Calculated properties

Crystal & Symmetry & Case & Theory & Result & experimental value \\
\hline
LuFeSi & P-62m & - & PBEsol & ρ_calc 9.052 g/cc; nearest-neighbor distance averaged over all atoms 2.571 angstrom; a-axis lattice constant 6.447 angstrom; c 3.959 angstrom; minimum pair distance r_min around Fe sites 2.440 angstrom & - \\
Lu3AlO6 & Cmc21 & +3.6% biaxial strain in the (100) plane & r2SCAN & calculated VBM–CBM gap 4.58 eV & - \\
Ca2PH & P4/nmm, no. 129 & - & r2SCAN & bulk modulus K 55 GPa & - \\
AuPd2CuSn2 & P3m1 & +1% uniaxial strain along [1-100], other dimensions held & PET-OMat-S (machine-learned potential) & ΔE vs. the undeformed cell 0.744 meV atom⁻¹; longitudinal stress in uniaxial tension (+) or compression (−) 1.319 GPa & - \\
coronene (C24H12) & - & - & rVV10 & atomic volume 9.5 Å^3/atom & volume = 9.92 Å³/atom (diffraction) \\
TiMoCo6 & P-6m2 & at 16 GPa & LAK & mean density of states in a window of roughly ±0.2 eV centred on EF 0.671 states/eV per atom & - \\
full-Heusler MnCo2Al & - & +1.6% biaxial strain in the (110) plane & v2-sregTM & mean density of states in a window of roughly ±0.2 eV centred on EF 0.515 states/eV per atom; Fermi-surface average of vF 1.669 10⁵ m/s; spin polarization near EF 81.81 %; largest single-site spin moment (m_max) 2.628 Bohr magnetons & - \\
CdSiN2 & I-42d, no. 122 & +2.4% biaxial strain in the (001) plane & HSE06 & lattice strain perpendicular to the (001) planes -3.335 % & - \\